Mg3InN (#221)
functional: DFT-LDA
V/N: 16 A^3/atom

CaGaH5 (#4), ε_biax = +3% in the (001) plane
functional: DFT-LDA
V/N: 10 A^3/atom

Sr2Ir2GaSn (#99)
functional: DFT (r2SCAN)
phonon contribution to the basal-plane electrical resistivity at 300 K: 54.43 uOhm cm
ρph(300 K) along c: 56.29 uOhm cm
λ: 0.366
electronic MFP λe (T = 300 K): 4.788 nm

Ti2PdSb3 (#115)
functional: MACE-MPA-0 (machine-learned potential)
V/N: 20 A^3/atom

InGaAsSb (#160)
functional: DFT (r2SCAN)
remark: doubtful: two programs disagree under PBEsol; metallic, and in good metals electrons carry most of the heat; the lattice part leaves out scattering by electrons, so may be too high
mean κ_lat (T = 300 K): 10.28 W/(m K)
κL perpendicular to c at 300 K: 10.51 W/(m K)
κL along the c axis at 300 K: 9.817 W/(m K)
orientation-averaged phonon thermal conductivity at 300 K for isotopically pure material: 10.35 W/(m K)

Cu2SiS3 (#36)
functional: WC
calculated band gap: 1.3 eV
expt.: Cu2SiS3 (Cc): band gap = 2.56 eV (powder)

K5PS (#123)
functional: SCAN
V/N: 32 A^3/atom

TaNi4Ga (F-43m)
functional: DFT-LDA
N(E) within ~0.2 eV of EF: 0.930 states/eV per atom

ordered Sc2Se1.75S1.25 (#5)
functional: r2SCAN0
remark: doubtful: it includes the strain energy of another functional's geometry
ΔE_mix vs. Fddd Sc2S3 and Fddd Sc2Se3: 8.469 meV per atom

Mg4ZnS3Se2 (#160), ε_biax = -0.5% in the (0001) plane
functional: DFT (PBEsol)
remark: without LO-TO splitting
maximum zone-center phonon frequency (no LO-TO splitting): 396 cm^-1

V2S5 (#11), ε_biax = +1% in the (001) plane
functional: rVV10
lowest optical phonon frequency at Γ (imaginary shown as negative): 51.79 cm^-1

Sr2ScSbO6 (I4/m), +1.6% biaxial strain in the (110) plane, other dimensions held
functional: DFT (r2SCAN)
calculated band gap: 4.2 eV